Crystal & Space group & Case & measured & Theory & Remark & Result \\
\hline
CrMgPBr & Pmm2 & - & - & LDA & - & net moment 1.00 μB/atom \\
CuPt-ordered InGaSb2 & R3m & at 6 GPa & Ga0.5In0.5Sb (alloy, F-43m) at ambient pressure: band gap = 0.43 eV & PBE & - & calculated band gap 0.00 eV \\
AgF2H & R-3m & - & - & PBE & - & volume 15.0 Å³/atom \\
ordered In0.625Ga0.375Te & C2 & - & - & PET-OMAD-S (machine-learned potential) & - & volume 29.4 Å³/atom \\
ordered Ge0.5Si0.5O2 & I-4 & - & - & r²SCAN & - & bulk modulus 28 GPa \\
TiGe & F-43m & - & - & r²SCAN & - & calculated band gap 0.42 eV \\
Mn2OSe & R-3m & at 10 GPa & - & PBEsol & - & lattice constant a 3.219 Å; lattice constant c 16.33 Å; density 6.964 g/cm³; mean distance to the nearest neighbour 2.225 Å; shortest distance from O to its first shell of neighbours 2.133 Å; longest distance from O to its first shell of neighbours 2.133 Å \\
ScInN2 & P3m1 & - & - & WC & - & mean electron mass 0.20 m_e \\
ZrAl2SrO6 & R32 & - & - & PBE & - & volume 10.6 Å³/atom \\
ordered NiGe0.5Si0.5 & Pmn21 & - & - & PBE & - & volume 13.0 Å³/atom \\
Re3B & Cmcm & at 15 GPa & - & PBEsol & - & density of states within about 0.2 eV of the Fermi level 0.526 states/eV per atom \\
ordered In0.5Ga0.5P & P3m1 & - & In0.5Ga0.5P (alloy, F-43m): highest zone-centre phonon = 372 cm⁻¹ (infrared transmission) & PET-OMat-S (machine-learned potential) & without LO-TO splitting & top optical phonon 340 cm-1 \\
TaTiAlO6 & P42nm & - & - & HSE06 & - & calculated smallest direct gap 3.536 eV \\
PtAgCu2 & P2/m & +1% biaxial strain in the (001) plane & - & PBEsol & - & longest distance from Pt to its first shell of neighbours 2.792 Å; strain normal to the (001) plane -0.824 % \\
MoTe2 & - & sheet, -1.2% biaxial strain in its plane & - & HSE06 & - & calculated smallest direct gap 1.660 eV \\
ordered Mg0.5Zn0.5F2 & Cmmm & (001) plane strained biaxially by -0.75% & - & HSE06@PBE & - & calculated band gap 7.68 eV \\